BEEF-vdW predicts that FeCo5Cd2 [I4/mmm] has a magnetic moment of 1.29 μB/atom.
r2SCAN gives tetragonal Li2MnCl4 [I-42m] (spins parallel) a magnetic moment of 0.71 μB/atom.
PBEsol+SOC gives tetragonal WFe2Ni [P4/mmm] (+1.6% biaxial strain in the (001) plane) a magnetic moment of 0.41 μB/atom.
PBEsol gives monoclinic Cd2IrO4 [P2/m] (on the lattice of Mn2IrO4) a magnetic moment of 0.11 μB/atom.
HISS predicts that rhombohedral Sc3Ag3VTe8 [R-3m] has a magnetic moment of 0.18 μB/atom.
WC predicts that hexagonal Y3Ni2MnAl3 [P-62m] (spins 120° spiral) has a magnetic moment of 0.00 μB/atom.
PBEsol gives Mn3Se4 [P63/m] (spins ferromagnetic) a magnetic moment of 1.22 μB/atom.
r2SCAN predicts that triclinic Ba2MnN3 [P-1] has a magnetic moment of 0.00 μB/atom.
SCAN+rVV10 predicts that Fe3Ge [Pm-3m] (+2% uniaxial strain along [001], other dimensions held) has a magnetic moment of 1.95 μB/atom. Experiment gives unstrained Fe3Ge (cubic L1_2 (ε1), Pm-3m) a saturation moment per atom of 1.65 μB (0 K).
r2SCAN0 predicts that triclinic FeS6F2 [P-1] (spins alternating (010) planes) has a magnetic moment of 0.00 μB/atom.
r2SCAN gives wolframite-type NiMoO4 (+1.6% uniaxial strain along [010]) a magnetic moment of 0.33 μB/atom.
HSE06 predicts that monoclinic NiVO4 [P2/c] (at 6 GPa) has a magnetic moment of 0.17 μB/atom.
OFR2 predicts that monoclinic VSn2PtS8 [P2/m] (-3.6% uniaxial strain along [100], other dimensions held) has a magnetic moment of 0.08 μB/atom.
AM05+U predicts that CuFeO2 [P63/mmc] (spins parallel) (remark: doubtful: it relaxed to a cell whose proportions differ from the given one's by over 8%) has a magnetic moment of 1.25 μB/atom. In the lab, CuFeO2 (delafossite, rhombohedral, R-3m) shows a saturation moment per atom of 1.25 μB (powder, in a saturating field, 8 K, pulsed-field magnetization).
BLYP gives marcasite-type CoN2 a magnetic moment of 0.17 μB/atom.
SOGGA predicts that Ti2FeNi9 [P4/mmm] has a magnetic moment of 0.40 μB/atom.
TASK predicts that orthorhombic MnFe2PdNi2 [Pmmm] (remark: not the ground state) has a magnetic moment of 1.91 μB/atom.
r2SCAN gives hexagonal EuCu [P6_3/mmc] a magnetic moment of 3.77 μB/atom.
PBEsol+U gives NiB2O4 [C2/c] (spins up-up-down-down) a magnetic moment of 0.00 μB/atom.
rVV10 gives monoclinic VBr3 [C2/m] (spins alternating (001) planes) a magnetic moment of 0.00 μB/atom.
PBEsol gives tetragonal Y5CoHg4 [P4/mmm] (at 2 GPa) a magnetic moment of 0.05 μB/atom.
r2SCAN gives monoclinic CoCu11 [C2/m] (+4.5% biaxial strain in the (010) plane, other dimensions held) a magnetic moment of 0.16 μB/atom.
PBEsol gives orthorhombic Ce2YMn4Sn4 [Immm] a magnetic moment of 0.97 μB/atom.
r2SCAN predicts that monoclinic Hf2Fe7 [C2/m] has a magnetic moment of 1.66 μB/atom.
EV93 predicts that tetragonal InMn2Rh3 [P4/mmm] (+1.6% uniaxial strain along [001]) has a magnetic moment of 1.39 μB/atom.
LDA predicts that monoclinic Co2Pt [C2/m] (spins up-up-down-down) has a magnetic moment of 0.00 μB/atom.
PBEsol predicts that monoclinic Ni3CoSn3 [Cm] has a magnetic moment of 0.21 μB/atom.
r2SCAN gives NiRh3Co4 [P4mm] (-2.25% uniaxial strain along [110]) a magnetic moment of 1.29 μB/atom.
HSE06 gives FeGe2F6 [P-1] (-1% biaxial strain in the (001) plane) a magnetic moment of 0.44 μB/atom.
r2SCAN gives tetragonal FePd6Pt [P4/mmm] a magnetic moment of 0.71 μB/atom.
HSE06 predicts that tetragonal Mn5Fe2Ni7 [P4/mmm] has a magnetic moment of 2.39 μB/atom.
TM predicts that Mn2Au3 [I4/mmm] (+3% biaxial strain in the (001) plane) has a magnetic moment of 1.64 μB/atom.